BaAl₄ (I4/mmm) by GGA-PBEsol -> length of lattice vector a 4.519 angstrom, lattice parameter c 11.22 angstrom; vs lab value: a = 4.566 Å (BaAl4 type)
CSi₃ (Fmm2) by GGA-PBE -> length of lattice vector a 3.400 angstrom, unit-cell parameter b 8.892 angstrom, lattice parameter c 8.318 angstrom, crystal density 2.543 g/cm³, average nearest-neighbor distance 1.954 angstrom, separation of the closest pair of atoms 1.949 angstrom
Ga₃AlAsP₂Sb (Aem2) by GGA-PBEsol -> length of lattice vector a 8.019 angstrom, unit-cell parameter b 8.018 angstrom, lattice parameter c 11.29 angstrom
Co₃Ni₄Cu (P3m1), Pd at the Ni position (site 4 of 4), doped with 25% palladium by GGA-PBEsol -> length of lattice vector a 2.517 angstrom, lattice parameter c 16.27 angstrom, average nearest-neighbor distance at the 12-coordinate dopant site 2.577 angstrom, lattice volume change on a per-atom basis 6.241 %
RuCoSi2Sb2 (R3m) by GGA-PBEsol -> length of lattice vector a 4.160 angstrom, lattice parameter c 20.57 angstrom, crystal density 7.429 g/cm³, average nearest-neighbor distance 2.523 angstrom, separation of the closest pair of atoms 2.490 angstrom
B₂Al₃P₄As (R3m) by r²SCAN -> length of lattice vector a 3.637 angstrom, lattice parameter c 45.66 angstrom
orthorhombic PtSi (Pnma) by GGA-PBE -> length of lattice vector a 5.661 angstrom, unit-cell parameter b 3.626 angstrom, lattice parameter c 6.011 angstrom, crystal density 12.01 g/cm³, average nearest-neighbor distance 2.444 angstrom, mean separation ⟨d⟩ between silicon and its 8 closest neighbors 2.632 angstrom; vs lab value: a = 5.577 Å (diffraction, on the paper's own axes), density 12.394 g/cm³ (MnP type, X-ray density)
Cr₂AlB₂ MAB phase, Cd at the Al position, 1 out of 5 by GGA-PBEsol -> length of lattice vector a 2.914 angstrom, unit-cell parameter b 11.16 angstrom, lattice parameter c 2.920 angstrom, average nearest-neighbor distance at the 2-coordinate dopant site 2.358 angstrom, lattice volume change on a per-atom basis 2.693 %
CdZnTe₂ (P3m1), Se at the Te position (next to 3 Cd and 1 Zn), 1 out of 18 by GGA-PBEsol -> length of lattice vector a 4.408 angstrom, lattice parameter c 7.291 angstrom, average nearest-neighbor distance at the 4-coordinate dopant site 2.597 angstrom, lattice volume change on a per-atom basis -1.062 %
Ga₂SeS (P-6m2) by r2SCAN+D3(BJ) -> length of lattice vector a 3.666 angstrom, lattice parameter c 15.84 angstrom
TiPt₂NiSi₄ (Pm) by GGA-PBE -> length of lattice vector a 5.511 angstrom, unit-cell parameter b 3.507 angstrom, lattice parameter c 6.124 angstrom, cell angle beta (conventional cell) 90.82 degrees
Mg2ZnO3 (P-3m1), Cu substituting for Zn, 1 in 4 by GGA-PBEsol -> length of lattice vector a 2.994 angstrom, lattice parameter c 7.297 angstrom, average nearest-neighbor distance at the 6-coordinate dopant site 2.134 angstrom, lattice volume change on a per-atom basis -0.300 %